Formula	Space group	System	Theory	Calculated band gap [eV]	experiment
VMnO4	P21/c, #14	-	rSCAN	0.00	-
AlScYN3	P3m1, #156	+1.5% biaxial strain in the (0001) plane	r²SCAN0	2.36	-
PtHfS2Se2	Pm, #6	+6.75% shear strain between [010] and [100]	HSE06@PBE	0.79	-
Co2Mn	P-3m1, #164	-	DFT-PBE	0.00	-
ferroelectric LiNbO3	R3c	+1.6% uniaxial strain along [11-20]	GLLB-SC	5.96	unstrained LiNbO3 (trigonal, R3c): band gap = 4.2 eV (single crystal)
Al2Ga2PSb3	P-4m2, #115	on the lattice of Ga2Al2AsSb3	DFT-PBE	0.45	-
Al2Zr5C3	R-3m, #166	-	DFT-r2SCAN	0.00	-
wurtzite MgO	P63mc	+1% biaxial strain in the (10-10) plane	DFT (LDA)	3.29	unstrained MgO (phase not stated): band gap = 7.8 eV (bulk value, approximate)
ordered PdGe0.5Si0.5	P21/m, #11	-	optB88-vdW	0.00	-
ordered InP0.75As0.25	Cm, #8	-	AM05	0.31	-
SnS2	-	atomically thin sheet	DFT-HSE06	2.37	-
Nb5TaSb6	Cm, #8	-	DFT (LDA)	0.00	-
TaTiO4	Cmmm, #65	-3% uniaxial strain along [010], other dimensions held	DFT-PBE	0.00	-
Cs2BiSbO4	C2	C2 order with 100% unlike pairs	DFT-PBEsol	2.24	-
Sn2Cd2Ti2Zr	Fmmm, #69	-	DFT (LDA)	0.00	-
NaLaZr2O6	P4/mmm	-	PBE0@PBE	5.71	-
InSbSe2Te	-	atomically thin sheet, on the lattice of BiSbSe2Te	DFT (LDA)	0.62	-
ZnCoTe2	P-4m2, #115	+3% biaxial strain in the (001) plane	B3LYP	2.33	-
ScCsOS	Pmm2, #25	-	DFT-PBE	1.36	-
IrSr3LiO6	R-3c, #167	+0.5% biaxial strain in the (0001) plane	DFT-PBEsol	0.00	-
ordered W0.25Mo0.75N	C2/m, #12	+1.5% biaxial strain in the (001) plane, other dimensions held	DFT-PBE	0.00	-
α-PbO	P4/nmm	+2.25% biaxial strain in the (001) plane, other dimensions held	vdW-DF-cx	1.53	unstrained PbO (tetragonal alpha-PbO, P4/nmm): band gap = 1.9 eV (optical measurement)
Hf6CO	P312, #149	-	DFT-r2SCAN	0.00	-
CdPbI4	P3m1, #156	+2.4% biaxial strain in the (0001) plane	PBE+D3(BJ)	1.96	-
TaCl2I2	Immm, #71	+2.25% shear strain between [010] and [100]	PBE0@PBE	2.62	-
tetragonal TiBaO3	P4mm, #99	-1.5% biaxial strain in the (100) plane	GW (G₀W₀@LDA)	3.36	TiBaO3 (P4mm): band gap = 3.2 eV (undoped)
Al3AsBi2	P3m1, #156	-	DFT-r2SCAN	0.00	-
Pb3HfTi2O9	Pmm2	-	DFT-HSE06	3.37	-
GeSi2O6	C222	+0.8% biaxial strain in the (010) plane	MS2	4.77	-
WSSe	P-3m1	+0.75% uniaxial strain along [11-20]	GW (G₀W₀@PBE)	1.12	WSSe (P3m1): optical gap = 1.84 eV (film, 1 layer, photoluminescence band centre)
Bi2Sb4Se6Te3	-	atomically thin sheet, -2.4% biaxial strain in its plane	HSE06@PBE	1.45	-
Co7Zr4Ge6	Im-3m, #229	-0.5% uniaxial strain along [001]	revPBE	0.00	-